CdCl2-type nickel dichloride, +1% biaxial strain in the (0001) plane | rev-vdW-DF2 | V/N: 19.7 Å³/atom [observed: unstrained NiCl2 (R-3m): volume 20.31 Å³/atom (diffraction)]
MoRu₃ in P6̄m2, hexagonal | PET-OMat-S (machine-learned potential) | heat of formation: 0.04 eV per atom
MgO (magnesia) | DFT-PBE | shear modulus (VRH average): 125.2 GPa | Young's modulus (Voigt–Reuss–Hill average): 294.3 GPa | elastic stiffness coefficient c11: 278.1 GPa | elastic stiffness coefficient c12: 87.63 GPa | elastic stiffness coefficient c44: 150.3 GPa [observed: shear modulus 130.8 GPa (periclase, 298 K), Young's modulus 300 GPa (rock-salt), C11 294 GPa (periclase, single crystal, 298 K, adiabatic), C12 93 GPa (periclase, single crystal, 298 K), C44 155 GPa (rocksalt (cubic periclase), single crystal, 300 K, Brillouin light scattering)]
AuAlO₂ in P3m1, trigonal | r²SCAN+rVV10 | average electron speed at the Fermi level: 1.382 10⁵ m/s